DFT results

[HSE06] cubic hafnium(IV) nitride [I-43d], uniaxial strain ε = -3% along [110]: volume = 10.6 Å³/atom [experiment: unstrained Hf3N4 (I-43d): volume = 10.75 Å³/atom (diffraction)]
[r2SCAN] orthorhombic GaAl2As2Sb [Imm2], (010) biaxial strain, ε = +2.4% (remark: without LO-TO splitting): highest zone-center phonon = 340 cm-1
[HSE06] rhombohedral Cd2Zn5O7 [R3m]: calculated band gap = 1.06 eV
[optPBE-vdW] trigonal SrSbPO6 [P312]: electron effective mass = 0.47 m_e
[PBEsol] MgGa2SiO6 [I4/m] (remark: doubtful): mean electronic relative permittivity = 5.892, long-wavelength refractive index (mean over directions) = 2.427
[GFN1-xTB (tight binding)] monoclinic ordered Ge0.25Si0.75 [P2/m], (010) biaxial strain, ε = -1.5% (remark: doubtful: the gap is so narrow that the bands may be crossed or inverted): calculated smallest direct gap = 0.314 eV
[HISS] monoclinic CuAgIn [Cc]: density of states within about 0.4 eV of the Fermi level = 0.163 states/eV per atom, highest zone-centre vibration of the computed cell = 204.5 cm⁻¹
[HSE06] trigonal ordered Ba0.5Sr0.5CuZn [P-3m1]: elastic constant C44 = 7.40 GPa, Poisson's ratio (Hill average) = 0.430, longitudinal speed of sound in a polycrystal = 2.781 km/s, transverse speed of sound in a polycrystal = 0.974 km/s, elastic Debye temperature = 111.2 K
[HSE06+D3(BJ)] In2BiSbS2 [Cm], -1% uniaxial strain along [010]: volume = 27.4 Å³/atom
[PBEsol] MgAl2TiO6 [R-3]: lowest optical phonon at the zone centre (negative if imaginary) = 140.7 cm⁻¹, mean electronic relative permittivity = 3.882, mean lattice thermal conductivity at 300 K = 9.279 W/(m K), lattice thermal conductivity across the c axis at 300 K = 11.73 W/(m K), lattice thermal conductivity along the c axis at 300 K = 4.373 W/(m K), mean lattice thermal conductivity at 300 K with a single isotope of each element = 9.323 W/(m K)
[r2SCAN] hexagonal CsBeP [P63/mmc]: formation energy = -0.46 eV/atom
[HSE06] tetragonal Nb5In [P4/mmm]: lowest optical phonon at the zone centre (negative if imaginary) = 88.44 cm⁻¹
[SOGGA] hexagonal W2Ru3Ir3 [P-6m2]: formation energy = -0.28 eV/atom
[HSE06] rock-salt SiC [Fm-3m] (remark: doubtful: it includes the strain energy of another functional's geometry): formation energy = 0.48 eV/atom [experiment: SiC (phase not stated): formation enthalpy = -15 kcal/mol (298 K)]
[GFN1-xTB (tight binding)] tetragonal ordered AlAs0.875Sb0.125 [P-4m2] (remark: without LO-TO splitting): highest zone-center phonon = 358 cm-1
[PET-MAD-S 1.6 (machine-learned potential)] AlInTeS5 [P1] (remark: doubtful: this method may have relaxed the cell to another structure than the given one): volume = 27.5 Å³/atom
[PET-OMat-S (machine-learned potential)] tetragonal Re2CoZn [P4mm], constrained to the Mn2CoZn lattice (remark: without LO-TO splitting): highest zone-center phonon = 290 cm-1
[r²SCAN+D4] InAl3N4 [Amm2], -2.4% uniaxial strain along [100], other dimensions held: calculated smallest direct gap = 2.409 eV
[PBEsol] tetragonal VMn2Ga [P4/mmm] (remark: doubtful): density of states within about 0.4 eV of the Fermi level = 0.622 states/eV per atom, spin polarisation near the Fermi level = -58.22 %, highest zone-centre vibration of the computed cell = 341.3 cm⁻¹, largest spin moment on one atom = 1.452 μB [experiment: VMn2Ga (Fm-3m): ordered moment = -1.28 μB (for Mn, 295 K, neutron diffraction at room temperature)]
[r²SCAN+D4] orthorhombic boron monoselenide (BSe) [Fmm2]: calculated smallest direct gap = 3.274 eV
[PBEsol] tetragonal ordered In0.75Ga0.25Sb [I-42m]: shear modulus (Hill average) = 22.79 GPa, Young's modulus (Hill average) = 58.44 GPa, elastic constant C11 = 65.35 GPa, elastic constant C12 = 34.38 GPa, elastic constant C13 = 34.49 GPa, elastic constant C33 = 65.10 GPa
[r2SCAN] tetragonal HfZrCO [P4/mmm], constrained to the HfZrCN lattice: density of states within about 0.2 eV of the Fermi level = 0.347 states/eV per atom, mean Fermi velocity = 7.748 10⁵ m/s
[HSE06] Y3InN [Pm-3m], +2.25% biaxial strain in the (001) plane, other dimensions held (remark: without LO-TO splitting): highest zone-center phonon = 400 cm-1
[r2SCAN] perovskite bismuth indate [Pna21]: formation energy = -1.54 eV/atom